Computed values

r2SCAN+rVV10 run on InBr in Fm-3m finished: calculated band gap Eg = 1.20 eV [experimental value: InBr (Cmcm): band gap 2.13 eV (single crystal, 2 K, wavelength-modulated absorption)]
r²SCAN run on Mg2Pd5Zn3 in P4/mmm finished: net spin moment = 0.00 μB per atom
r2SCAN+rVV10 run on ordered ZnBr3.5Cl0.5 in C2/c, no. 15 (remark: without LO-TO splitting) finished: highest phonon wavenumber at q = 0 (without LO–TO splitting) = 311 1/cm
Boltzmann equation in PET-MAD, on a structure that the potential relaxed and DFT didn't run on KIrS2 in R-3m, no. 166, temperature: 300 finished: orientationally averaged κph at T = 300 K from the BTE with MLIP force constants = 14.81 W/m-K, largest eigenvalue of the κl tensor at 300 K (MLIP + BTE) = 20.59 W/m-K, κL along the lowest-κ direction at 300 K (MLIP, BTE) = 3.25 W/m-K, κph anisotropy ratio (max/min, 300 K, MLFF + BTE) = 6.34, average isotopically pure lattice thermal conductivity at 300 K (BTE, machine-learning potential) = 15.04 W/m-K, avg. phonon linewidth/frequency (300 K, BTE, ML potential) = 0.9 %
r2SCAN+rVV10 run on LaHgI5 in Pm finished: splitting between the top two valence bands at the VBM = 0.28 eV, smallest splitting between the lowest and next conduction bands near the conduction band minimum = 0.70 eV, minimum energy spacing between the highest and second-highest valence bands near the band edge = 0.18 eV, splitting between the spin-up and spin-down conduction band minima = 0.00 eV, absolute VBM offset between spin channels = 0.00 eV, average in-plane electron effective mass = 0.46 m_0
r2SCAN, of the electrons alone, at long wavelengths run on CsAuSe3 in C2/c, no. 15 finished: Δn = 0.434, optical index n = 2.578
r2SCAN+rVV10 run on Y2PCl2 in R-3m, no. 166 finished: net spin moment = 0.00 μB per atom
HSE run on Tl2TiS3 in P21/m finished: calculated band gap Eg = 1.07 eV
HSE run on thortveitite-type Cd2As2O7 finished: calculated band gap Eg = 3.69 eV
r2SCAN, averaged at 300 K run on HgSi2O4 in F-43m finished: average hole effective mass = 2.41 m_0
r2SCAN+rVV10 run on La2H3 in P-3m1, no. 164 finished: ΔHf = -0.58 eV/atom
PBEsol with the coupling to phonons run on HfTiMo in Imma, no. 74 finished: γ = 15.39 mJ/(mol K²)
Boltzmann equation in r2SCAN+rVV10 run on cotunnite-type SrCl2 in Pnma, temperature: 300 finished: average lattice thermal conductivity at 300 K from the Boltzmann transport equation with r2SCAN = 0.98 W/m-K [experimental value: SrCl2 (Fm-3m): thermal conductivity 2.3 W/(m K) (300 K)]
r2SCAN+rVV10 run on CsNa2PS4 in Pmn21, no. 31 finished: static εr = 8.2
r²SCAN run on Zr3CN2 in P-3m1, no. 164 finished: net spin moment = 0.00 μB per atom
r2SCAN+rVV10 run on Rb2AgCeCl6 in Fm-3m finished: ΔHf = -2.12 eV/atom
GGA-PBEsol run on ScMoGe in P4/nmm finished: net spin moment = 0.00 μB per atom
strained cells' levels (r2SCAN, without spin-orbit coupling) run on ordered Sn0.5Ge0.5P2 in Pnma, no. 62, temperature: 300, bands: hse06, carriers: holes, doping: 19 finished: DP constant for holes = 3.2 eV
DD-RSH-CAM with spin-orbit coupling run on BiSb3O6 in P1, no. 1 finished: calculated band gap Eg = 3.92 eV
r²SCAN run on Rb3BN2 in R-3c, no. 167 finished: net spin moment = 0.00 μB per atom
r²SCAN run on ThPd in Pnma finished: net spin moment = 0.00 μB per atom
isotropic Eliashberg theory in PBEsol run on L12 Zr3In finished: Tc (isotropic Migdal–Eliashberg) = 0.2 K
r2SCAN+D4 run on AgHg2PBr2 in I-42d finished: ΔHf = -0.34 eV/atom
linear response in PBEsol run on La3Ge in Pm-3m, no. 221 finished: electron-phonon coupling constant = 1.50